Computed values

CHGNet 0.3.0 (machine-learned potential) predicts that CdSnS2 (space group C2/m) ((001) in-plane biaxial strain of +1.2%) has an atomic volume of 23.0 A^3/atom.

MACE-MPA-0 (machine-learned potential) gives fcc Ca (+3% uniaxial deformation along [111]) an atomic volume of 43.6 A^3/atom. As measured, unstrained Ca (Fm-3m) has a volume of 43.34 Å³/atom (diffraction).